GeSb2SeTe3 (space group R3m, #160), nanosheet, layer count 1
functional: r2SCAN+rVV10
remark: doubtful: the k-points may have missed a band edge, or a crossing of bands
electron affinity χ: 4.01 eV

MoAsF (space group R3m, #160), nanosheet, 3-layer slab
functional: LAK
remark: doubtful
electron affinity χ: 5.02 eV

ordered In0.5Ga0.5Se (space group P-3m1, #164), nanosheet, 3-layer slab
functional: PBE+D3(BJ)
remark: doubtful
electron affinity χ: 4.69 eV

BiSb3Te6 (space group Cm, #8), nanosheet, 2-layer slab
functional: PBE+D3
electron affinity χ: 4.18 eV

ZrGeO4, thin (001)-oriented layer, thickness ≈ 11 Å, S substituted for the outermost O
functional: PBEsol
electron affinity χ: 4.99 eV

Si3Ge2Sn (space group P3m1), (11-20) surface, 6.0 Å film, hydrogen-capped
functional: PBEsol
electron affinity χ: 3.38 eV

HgTe (space group F-43m, #216), (110) slab, 6.9 Å thick
functional: PBE
electron affinity χ: 3.95 eV
experiment: HgTe (F-43m): electron affinity 5.5 eV

α-GeSe, nanosheet, layer count 1
functional: PBE+rVV10L
electron affinity χ: 3.38 eV
experiment: GeSe (Pnma): electron affinity 4.27 eV (ionisation energy less the band gap)